Simulation summary

r2SCAN+rVV10 predicts that B-doped rocksalt GaN with 4.17% of the cation sites substituted (fully relaxed Ga46B2N48 supercell, one special quasi-random structure) (remark: not checked against measurements) has a lattice constant a of 4.222 Å. Experiment gives Mo5Ge3 (I4/mcm) a = 9.845, c = 4.965 Å (single crystal, single-crystal diffraction). r2SCAN predicts that Mo5Ge3 in I4/mcm has a lattice constant a of 9.845 Å and a lattice constant c of 4.960 Å. r2SCAN predicts that GaN in the NaCl (B1) structure containing 12.5% zinc and 4.17% molybdenum on the metal sites (fully relaxed Ga40Zn6Mo2N48 supercell, one special quasi-random structure) (remark: not checked against measurements) has a lattice constant a of 4.251 Å. Experimentally, ZrIr3 (Pm-3m) has a = 3.94 Å (diffraction). PBEsol gives L12 ZrIr3 in Pm-3m a lattice constant a of 3.9332 Å. r2SCAN predicts that B-doped layered hexagonal Al0.75Sc0.25N (8.33% of cation sites, layers held flat) (epitaxially strained to the (0001) plane of the wurtzite phase at -1% biaxial strain, single Al32Sc12B4N48 SQS) (remark: not checked against measurements) has a lattice constant a of 3.178 Å and a lattice constant c of 4.643 Å. In the lab, Re3N (P-6m2) shows a = 2.811, c = 7.154 Å. RPBE gives Re3N in P-6m2 a lattice constant a of 2.8394 Å and a lattice constant c of 7.1925 Å. r2SCAN predicts that polar orthorhombic (Pca21) Hf0.5Zr0.5O2 with Sr on 9.38% of the cation sites and compensating vacancies on 4.69% of the O sites (stress-free, one quasi-random Zr15Hf14Sr3O61 cell) (remark: not checked against measurements) has a lattice constant a of 5.287 Å, a lattice constant b of 5.105 Å and a lattice constant c of 5.161 Å. r2SCAN+rVV10 gives layered hexagonal (held flat) ZnO with Mg on 16.7% of the cation sites (clamped to the wurtzite phase's (0001) plane at -3% biaxial strain, one quasi-random Zn40Mg8O48 cell) (remark: not checked against measurements) a lattice constant a of 3.135 Å and a lattice constant c of 5.439 Å. r2SCAN predicts that AlN (wurtzite), Mg content 8.33% and Ti content 8.33% of cation sites (fully relaxed Al40Mg4Ti4N48 supercell, one special quasi-random structure) (remark: not checked against measurements) has a lattice constant a of 3.151 Å and a lattice constant c of 4.987 Å. r2SCAN gives polar orthorhombic (Pca2_1) ZrO2, La on 6.25% of cation sites, Gd on 6.25% of cation sites, compensating O vacancies on 3.12% of O sites (fully relaxed Zr28La2Gd2O62 supercell, one special quasi-random structure) (remark: not checked against measurements; the polar phase is strongly distorted) a lattice constant a of 5.287 Å, a lattice constant b of 5.145 Å and a lattice constant c of 5.183 Å. LDA gives wurtzite GaN with 8.33% Y on the cation sublattice (film orientation (0001), +3% biaxial strain, Ga44Y4N48 simulation cell, one quasi-random structure) (remark: not checked against measurements) a lattice constant a of 3.302 Å and a lattice constant c of 5.071 Å. r2SCAN+rVV10 gives perovskite-type LaLuO3 (biaxially strained (001) film, ε = -1%, space group P21/m, pseudo-cubic frame with a ≤ b) (remark: not checked against measurements) a lattice constant a of 4.109 Å, a lattice constant b of 4.109 Å, a lattice constant c of 4.186 Å, a volume per formula unit of 70.64 Å³, a mean bond angle at the anions that join octahedra of 143.0 degrees and a largest deviation of a cell angle from 90° of 1.7 degrees.